DFT results

With HSE, we obtain for lutetium oxysulfide in P-3m1, trigonal a calculated band-gap energy of 4.2 eV. When it is measured, the optical gap is 4.48 eV (at an unstated temperature, by diffuse reflectance, on a powder).
With r²SCAN, we obtain for a WTiSi(210) slab in Pnma, orthorhombic a surface energy σ of 2.4 J/m2.